Computed values

Calculations on cubic Tl$_{2}$SiF$_{6}$ (Fm$\bar{3}$m) with DFT-HSE06 yield a calculated direct band gap of 6.264 eV. With DFT-HSE06, we obtain for ordered MgS$_{0.25}$Te$_{0.75}$ (Amm2) a calculated direct band gap of 2.492 eV. With DFT-HSE06, we obtain for InGa$_{5}$Sb$_{6}$ (P3m1) (ε$_{biax}$ = -2% in the (10$\bar{1}$0) plane) a calculated direct band gap of 0.206 eV. With DFT-HSE06, we obtain for Na$_{2}$AuH$_{5}$ (I4mm) a calculated direct band gap of 2.806 eV. Calculations on h-BN (P63/mmc) (+3% shear strain between [1-100] and [0001]) with r²SCAN+rVV10 yield a calculated direct band gap of 5.124 eV. Experimentally, BN (hexagonal (layered), P63/mmc) has a smallest direct gap of 6.42 eV (film, 300 K, photocurrent excitation spectroscopy). Calculations on ordered ZnSe$_{0.8}$Te$_{0.2}$ (I$\bar{4}$m2) (ε$_{biax}$ = -2% in the (100) plane) with r²SCAN+D4 yield a calculated direct band gap of 1.583 eV. With PBEsol+SOC, we obtain for CsAgSnCl$_{6}$ (P312) a calculated direct band gap of 1.983 eV. Calculations on MgAl$_{2}$S$_{4}$ (R$\bar{3}$m) with DD-r²SCANH yield a calculated direct band gap of 4.174 eV. Experiment gives MgAl2S4 (Pnma) a band gap of 4.33 eV (single crystal, 13 K, optical absorption). Calculations on BaYAuTe$_{3}$ (P2$_{1}$/m) with B1WC yield a calculated direct band gap of 1.137 eV. Calculations on NaMg$_{2}$AlTe$_{4}$ (I$\bar{4}$2m) with HSE12s yield a calculated direct band gap of 3.055 eV. Calculations on ZrSiN2O (Cc) with SCAN0 yield a calculated direct band gap of 5.704 eV. With optB86b-vdW, we obtain for In$_{3}$NO$_{3}$ (R$\bar{3}$m) (remark: doubtful: the gap is so narrow that the bands may be crossed or inverted) a calculated direct band gap of 0.141 eV. With DFT-r2SCAN, we obtain for Li4BaSb2 (R-3m) (on the lattice of Li4BaAs2) a calculated direct band gap of 1.178 eV. With DFT-PBEsol, we obtain for K$_{2}$PdH$_{6}$ (Fm$\bar{3}$m) a calculated direct band gap of 3.434 eV. Calculations on hcp Ar (at a pressure of 4 GPa) with evGW0@r²SCAN yield a calculated direct band gap of 13.90 eV. In experiments on Ar (solid, Fm-3m) at ambient pressure, the band gap is 14.17 eV (exciton absorption spectrum). With DFT-HSE06, we obtain for perovskite KMgF$_{3}$ (Pm$\bar{3}$m) (applied [001]–[110] shear of +1.12%) a calculated direct band gap of 9.742 eV, a strain energy of 0.241 meV per atom and a stress in shear of 0.550 GPa.